Calculated properties

At the SevenNet-l3i5 (machine-learned potential) level, Ti substituting for Al (Ti_Al) (site 3 of 3) in MoAl5 [P6_322] (1 in 30) shows a ΔE_sub of -1.0 eV.

At the HSE06 level, a (001) slab of zirconium(IV) fluoride [P2_1/c] (3.8 Å film) shows a mean distance to the closest neighbouring atom of 1.963 Å, a distance between the top and bottom atomic planes of the slab of 3.681 Å and a smallest interatomic separation of 1.902 Å.

According to r2SCAN, a (110) slab of CrIrGa2 [Fm-3m] (4.3 Å film) has an average DOS within approximately ±0.2 eV of the Fermi level of 0.597 states/eV per atom, an electron spin polarization in an energy window around EF of 10.63 % and a largest on-site spin moment of 3.771 μ_B.

According to r2SCAN, In substituting for Al (In_Al) (site 1 of 3) in Y2IrPt3Al4 [P-4m2] (1 in 16) has a ΔE_sub of 1.0 eV.

According to r2SCAN, La4PoTe3 [Pm-3m] has a calculated density of 6.834 g/cm³, a mean distance to the closest neighbouring atom of 3.266 Å, a unit-cell edge length a of 6.533 Å, an avg. distance from Po to its 6 NNs of 3.266 Å and an avg. distance from Te to its 6 NNs of 3.266 Å.

At the PET-OMat-S (machine-learned potential) level, a (11-20) slab of Y2NiAs2 [P6_3/mmc] (4.0 Å film) shows a γ_surf of 1.1 J m⁻².

At the HSE06 level, Hf substituting for Nb in Nb2MoZn [P4/mmm] (1 in 16) (remark: doubtful: it includes the strain energy of another functional's geometry) shows a ΔE_sub of -0.2 eV.

At the PET-OMat-S (machine-learned potential) level, Au substituting for Hf (Au_Hf) (6-fold site) in Hf3Ge2 [P4/mbm] (1 in 18) shows a ΔE_sub of 2.2 eV.

According to HSE06+D3(BJ), Y substituting for Nb (Y_Nb) (site 2 of 2) in niobium(IV) selenide [P6_3/mmc] (1 in 12) has an average DOS within approximately ±0.4 eV of the Fermi level of 0.490 states/eV per atom.

According to PET-OMAD-S (machine-learned potential), Ta5Pd [P4/mmm] has an elastic constant C44 of 64.28 GPa, a Poisson's ratio from the Hill-averaged bulk and shear moduli of 0.390, a longitudinal acoustic velocity (polycrystalline average) of 3.926 km/s, a transverse sound velocity vt of the polycrystalline aggregate of 1.667 km/s and a θD from the mean sound velocity of 217.4 K.

According to LDA, a (100) slab of U2Pt2In [P4_2/mnm] (14.8 Å film) has a net magnetization of 0.5 Bohr magnetons per atom.

According to LDA, the (11-20) surface of CsRbLa2O4 [P-6m2] (5.6 Å film) (remark: doubtful: it includes the strain energy of another functional's geometry) has a γ_surf of 0.9 J m⁻².

According to HSEsol, a (110) slab of CdSnSb2 (about 14 Å thick, with P for the outermost Sb) has a calculated band gap Eg of 0.7 eV.

At the r2SCAN level, sodium tetrathiophosphate [Pmn2_1] shows a volume of 26 Å³/atom. In experiments on Na3PS4 (P-421c), the volume is 21.44 Å³/atom (300 K, diffraction).

At the PBEsol level, Al substituting for Mn (Al_Mn) in HMnNiO3 [Cmc2_1] (1 in 4) shows a ΔE_sub of -3.1 eV.

According to LDA, a neutral vacant Ir site (Va_Ir) (next to 10 Ir and 2 Mo) in MoIr7 [Fm-3m] (32-atom cell) has an average DOS within approximately ±0.4 eV of the Fermi level of 0.844 states/eV per atom.

At the r2SCAN level, Sc4Ag2ZnGa [R-3m] shows an average DOS within approximately ±0.4 eV of the Fermi level of 0.780 states/eV per atom.

According to HSE06, the (100) surface of Ruddlesden-Popper Sr2TiO4 [I4/mmm] (7.7 Å film) has a CBM depth below vacuum of 1.1 eV.

According to LDA, ScRuSi [P-62m] has a volume of 15 Å³/atom.

According to HSE12+SOC, a (101) slab of cadmium(II) telluride [P4_2/mnm] (11.9 Å film) has a CBM depth below vacuum of 3.6 eV. Measurements on CdTe (F-43m) find an electron affinity of 4.28 eV.

At the vdW-DF2 level, a (100) slab of VAlO3 [P2_1/m] (14.7 Å film) (remark: not the ground state) shows an ionization potential of 5.0 eV.

At the HSE06 level, ScURe4 [P6_3mc] shows an average DOS within approximately ±0.4 eV of the Fermi level of 0.706 states/eV per atom, an electron spin polarization in an energy window around EF of 2.53 % and a largest on-site spin moment of 1.716 μ_B.

At the r2SCAN level, a (10-10) slab of WPt5 [R32] (4.2 Å film) shows a calculated band gap Eg of 0.0 eV.

At the PBEsol level, ordered Ta1.5Nb2.5Si3 [Amm2] shows a ΔEf of -0.4 eV atom⁻¹.